Simulation summary

Formula & Space group & System & Method & Volume [Å³ per atom] & observed \\
\hline
TlAlPo2 & I4/mcm & biaxial ε_∥ = +3%, (001) plane & PBEsol & 32.9 & - \\
Al4InGaP4As2 & Cm & uniaxial strain ∥ [001]: +4.5% & MACE-MPA-0 (machine-learned potential) & 22.9 & - \\
Ti3CoS6 & R-3 & - & PBEsol & 15.6 & - \\
A15 V3Pt & - & uniaxial strain ∥ [111]: -1% & r2SCAN & 13.7 & unstrained V3Pt (Pm-3n): volume = 13.95 Å³/atom (diffraction) \\
Sr2UZnO6 & Fm-3m & - & PBEsol & 13.8 & - \\
FeGa2 & Fddd & - & PET-MAD-S 1.6 (machine-learned potential) & 12.7 & - \\
rutile VO2 & P4_2/mnm & uniaxial strain ∥ [110]: +0.75% & PBEsol & 9.7 & unstrained VO2 (P42/mnm): volume = 9.77 Å³/atom (diffraction) \\
Np & Pnma & - & BEEF-vdW & 18.6 & volume = 19.22 Å³/atom (diffraction) \\
SiO2 & P1 & uniaxial strain ∥ [100]: +1% & PET-OMat-S+D3(BJ) (machine-learned potential) & 17.3 & unstrained SiO2 (P1): volume = 14.74 Å³/atom (diffraction) \\
KTaI6 & C2/m & - & r2SCAN+D3(BJ) & 42.2 & - \\
CS2 & R-3c & under an applied pressure of 1 GPa & rVV10 & 23.1 & - \\
RbLiCrO4 & P6_3 & - & HSE06 & 16.7 & volume = 16.92 Å³/atom (diffraction) \\